Computed values

- SnGe2Te3 (P-3m1): PBE atomic volume 29.0 Å3/atom
- Mg3O2Se (P-3m1): revTPSS atomic volume 12.9 Å3/atom
- BeZn3Se4 (P3m1): PBEsol atomic volume 21.1 Å3/atom
- Sc2InN3 (P-3m1): PET-OMat-S+D3(BJ) (machine-learned potential) atomic volume 11.7 Å3/atom
- CrMnO4 (Cmcm): PBE+U atomic volume 13.5 Å3/atom; vs measured: volume 12.84 Å³/atom (298 K, diffraction)
- 2H-WSe2: LDA atomic volume 19.5 Å3/atom; vs measured: volume 20.15 Å³/atom (diffraction)
- Ti5C2N3 (I4/mmm), biaxial ε∥ = +0.5%, (110) plane: GFN1-xTB (tight binding) atomic volume 9.5 Å3/atom
- PdRuFe4 (Cmme), biaxial ε∥ = +1.2%, (001) plane: PBE atomic volume 13.2 Å3/atom
- ZrS2 (P2_1/c): GFN1-xTB (tight binding) atomic volume 21.1 Å3/atom
- HfZr3S8 (P-4m2): SevenNet-l3i5+D3(BJ) (machine-learned potential) atomic volume 20.5 Å3/atom
- WNb3 (P2/m): LDA atomic volume 16.7 Å3/atom
- MgLu2Ga (Fm-3m): PBEsol atomic volume 21.9 Å3/atom
- TiWN2 (P-6m2): SevenNet-0 (machine-learned potential) atomic volume 10.1 Å3/atom
- Mg4SnGeSi2N8 (P1), +2% uniaxial strain along [001]: MACE-MPA-0 (machine-learned potential) atomic volume 12.1 Å3/atom
- InY2AlN4 (P-4m2), uniaxial [100] strain of +1%: r²SCAN atomic volume 14.9 Å3/atom
- Rb2WCl6 (Fm-3m): rSCAN atomic volume 27.2 Å3/atom; vs measured: volume 27.42 Å³/atom (293 K, diffraction)